We ran HISS on MgZnO2 (space group C222) (on the lattice of CdZnO2) and found that its calculated smallest direct gap is 3.953 eV. In the lab, MgZnO2 (alloy, P63mc) shows a band gap of 4.5 eV (film).
When Y2S3 (space group Fddd, no. 70) (fixed Sc2S3 cell) is calculated with HSE06 hybrid DFT, the calculated smallest direct gap is 1.831 eV. Experiment gives unstrained Y2S3 (monoclinic, P21/m) a band gap of 2.58 eV.
When GeSi3O8 (space group P2/m) is calculated with HSE06 hybrid DFT, the calculated smallest direct gap is 6.098 eV.
We ran HLE16 on Pb2Hg3Te5 (space group I-4m2, no. 119) (fixed Cd2Hg3Te5 cell) and found that its calculated smallest direct gap is 1.105 eV.
When NaAgHgGeSSe3 (space group P1, no. 1) (under biaxial strain of +2% in the (010) plane, other dimensions fixed) is calculated with DSH+SOC, the calculated smallest direct gap is 1.500 eV.
We ran mBJ on HgBe3S2Se2 (space group Pmm2, no. 25) and found that its calculated smallest direct gap is 2.254 eV.
We ran CAM-B3LYP on HgMg3Te4 (space group Amm2) (-2% uniaxial strain along [001]) and found that its calculated smallest direct gap is 4.183 eV.
When Rb3SeO4H (space group P-43m) is calculated with r2SCAN meta-GGA, the calculated smallest direct gap is 3.636 eV.